Calculated properties

Rb₂Hg(HF₂)F₄ in No. 12 was studied in r2SCAN meta-GGA, where its E above hull equals 26 meV/atom, its E_coh equals 3.05 eV/atom, its crystallographic density Dx equals 4.93 g/cm3 and its formation energy per atom including spin-orbit coupling equals -2.098 eV/atom.

BaAg2In6 in P4/mmm was studied in r2SCAN meta-GGA, where its ε2 at 0.5 eV excluding the intraband (Drude) term equals 153, its ε2 at 0.75 eV excluding the intraband (Drude) term equals 66, its ε2 at 1 eV excluding the intraband (Drude) term equals 35, its ε2 at 1.25 eV excluding the intraband (Drude) term equals 32, its ε2 at 1.5 eV excluding the intraband (Drude) term equals 33 and its ε2 at 2 eV excluding the intraband (Drude) term equals 22.

Within r2SCAN meta-GGA, LaScNi₁₇ in No. 160 is found to have a nearest-neighbour spacing d(Ni–Ni) of 2.33 Å, a minimum scandium–nickel bond distance d_min of 2.78 Å and a minimum lanthanum–nickel bond distance d_min of 2.95 Å.

Co14IrPt in P4/mmm was studied in r2SCAN meta-GGA, where its Co 3d partial density of states at the Fermi level per eV per Co atom equals 0.66, its Ir 5d partial density of states at the Fermi level per eV per Ir atom equals 0.62 and its Pt 5d partial density of states at the Fermi level per eV per Pt atom equals 0.42.

Li₂MgPb in No. 225 was studied in r2SCAN meta-GGA, where its reflectivity at 450 nm equals 74 %, its reflectivity at 550 nm equals 74 %, its reflectivity at 633 nm equals 58 % and its reflectivity at 650 nm equals 57 %.

Within r2SCAN meta-GGA, La2Pt3InGa4 in P-4m2 is found to have an incompressibility of 113 GPa.

YRhPdZn in F-43m was studied in r2SCAN meta-GGA, where its bare intraband plasma frequency ħω_p equals 4.45 eV, its lowest bulk plasmon energy equals 13.17 eV, its quasi-static Q_LSPR (−ε1/ε2) at 633 nm equals 0.37, its percentage of solar radiation absorbed by an opaque slab equals 38 %, its T_vis of a 10 nm film equals 31 % and its absorptive part ε2 of the interband dielectric function averaged from 800 to 2500 nm equals 33.

Within r2SCAN+rVV10, monoclinic CsSnCl3 in P21/c is found to have a Vzz at the Cs nucleus of 3.38 ×10²¹ V/m², a Cs quadrupolar asymmetry parameter ηQ of 0.18, a Cs quadrupolar coupling constant CQ (absolute value) of 0.280 MHz, a highest-frequency Cs NQR line of 0.060 MHz, a Vzz at the Sn nucleus of -16.3 ×10²¹ V/m² and a Sn quadrupolar asymmetry parameter ηQ of 0.15. In the lab, CsSnCl3 (P21/c) shows a quadrupole coupling of 0.19 MHz (for Cs, for ¹³³Cs, at room temperature, from NMR spinning sidebands, on a powder).